compound & symmetry & theory & bulk modulus by the RPA [GPa] & experimental value \\
\hline
SnCu$_{3}$ & #194 & the RPA on the bulk modulus (on r²SCAN's orbitals) & 123 & SnCu3 (Pmmn): bulk modulus = 113.8 GPa (ultrasonic pulse-echo) \\
La2Ni3Sb4 & P-4m2 & the RPA on the bulk modulus (on r²SCAN's orbitals) & 97 & - \\
HfTa5Mo6 & Immm & the RPA on the bulk modulus (on r²SCAN's orbitals) & 222 & - \\
In$_{7}$Pt$_{2}$Ca & #139 & the RPA on the bulk modulus (on r²SCAN's orbitals) & 74.6 & - \\
Hf$_{4}$AlN$_{3}$ & #221 & the RPA on the bulk modulus (on r²SCAN's orbitals) & 194 & - \\
SnIrLi$_{2}$ & #216 & the RPA on the bulk modulus (on r²SCAN's orbitals) & 101.2 & - \\
Ta2Mo3 & I4/mmm & the RPA on the bulk modulus (on r²SCAN's orbitals) & 246 & - \\
Sr3Sc4O9 & R3 & the RPA on the bulk modulus (on r²SCAN's orbitals) & 139 & - \\
Zn$_{2}$CdZr$_{2}$ & #127 & the RPA on the bulk modulus (on r²SCAN's orbitals) & 107 & - \\
ilmenite SnMgO$_{3}$ & - & the RPA on the bulk modulus (on r²SCAN's orbitals) & 167 & - \\
dhcp La & - & the RPA on the bulk modulus (on r²SCAN's orbitals) & 28.3 & bulk modulus = 24.3 GPa (dhcp) \\
RuScGe & #189 & the RPA on the bulk modulus (on r²SCAN's orbitals) & 159 & - \\